Computed values

compound  symmetry  method  result  expt.
elpasolite Cs₂NaBiF₆  Fm3̄m  DD-r²SCANH with spin-orbit coupling  lowest direct band-to-band transition energy minus band gap in DD-r2SCANH 0.38 eV  -
rhombohedral AgSnCl₃  R3c  r²SCAN+rVV10  ε(0) 14.8  -
cubic perovskite NaTaO₃  -  HSE06  calculated VBM–CBM gap 3.78 eV  NaTaO3 (perovskite, Pnma): band gap = 4.0 eV (powder, diffuse reflectance)
monoclinic Li₂MgGeO₄  P2/c  r2SCAN  crystallographic density D_x 4.25 g/cm³; decomposition energy (negative if stable) 27 meV/atom; atomisation energy per atom 4.82 eV/atom  -
orthorhombic Li₂SiO₃  Cmc2₁  r²SCAN+rVV10  maximum electromechanical coupling coefficient k_t² 13.2 %; maximum longitudinal piezoelectric strain coefficient 10.4 pC/N; maximum longitudinal piezoelectric constant e_33 1.25 C/m2; highest e31,f of a substrate-clamped film 0.74 C/m2; largest g_33 over all crystal orientations 131.2 mV m/N; largest ratio of the squared effective piezoelectric coefficient e31,f to the absolute permittivity 7.5 GPa  -
orthorhombic BaThO₃  Imma  r²SCAN+rVV10  crystallographic density D_x 7.64 g/cm³; atomisation energy per atom 7.11 eV/atom  BaThO3 (cubic perovskite, Pm-3m): density = 7.63 g/cm³ (theoretical density)
orthorhombic Rb₂GeAs₂  Ibam  r²SCAN+rVV10  principal component of the electric field gradient at the arsenic nucleus -22.42 10²¹ V/m²; arsenic quadrupole asymmetry parameter 0.74; As-75 NQR line position 91.73 MHz; ⁷⁵As quadrupolar coupling constant C_Q 168.6 MHz  -
hexagonal LiH  P6₃/mmc  r²SCAN+rVV10  decomposition energy (negative if stable) 26 meV/atom  -